r²SCAN+D3(BJ) gives InGaS2Se (Cmc2_1, No. 36) (under uniaxial strain of -2.25% in the [010] direction, other dimensions fixed) (remark: without LO-TO splitting) a highest zone-center phonon frequency of 390 cm-1. PET-OMat-S (machine-learned potential) gives ScRuGa5 (P4/mmm) (remark: without LO-TO splitting) a highest zone-center phonon frequency of 258 cm-1. HSE12 gives NbPt2 (Fd-3m) (remark: without LO-TO splitting) a highest zone-center phonon frequency of 308 cm-1. EAM (force field) predicts that Ti4Mg3 (P6/mmm, No. 191) (remark: without LO-TO splitting) has a highest zone-center phonon frequency of 580 cm-1. BKS (force field) gives pyrite-type SiO2 (Pa-3, No. 205) (under an applied pressure of 6 GPa) (remark: without LO-TO splitting) a highest zone-center phonon frequency of 1119 cm-1. When SiO2 (P42/mnm) at ambient pressure is measured, the highest zone-centre phonon is 966.2 cm⁻¹ (Raman). r2SCAN gives AuAsO4 (I-4, No. 82) (remark: without LO-TO splitting) a highest zone-center phonon frequency of 828 cm-1. PBEsol predicts that ScZr4Ga (Cmmm) (remark: without LO-TO splitting) has a highest zone-center phonon frequency of 224 cm-1. r2SCAN predicts that Si2CGe (P-4m2, No. 115) (remark: without LO-TO splitting) has a highest zone-center phonon frequency of 662 cm-1. HSE06 gives CsAgPo (P4/nmm) (remark: without LO-TO splitting) a highest zone-center phonon frequency of 85 cm-1. rVV10 predicts that Ga2Al2Te3O3 (Cm) (remark: without LO-TO splitting) has a highest zone-center phonon frequency of 782 cm-1. PBEsol gives Zr2MoPt (Fm-3m, No. 225) (remark: without LO-TO splitting) a highest zone-center phonon frequency of 208 cm-1. r2SCAN predicts that CdAgRhH6 (F-43m, No. 216) (remark: without LO-TO splitting) has a highest zone-center phonon frequency of 1992 cm-1.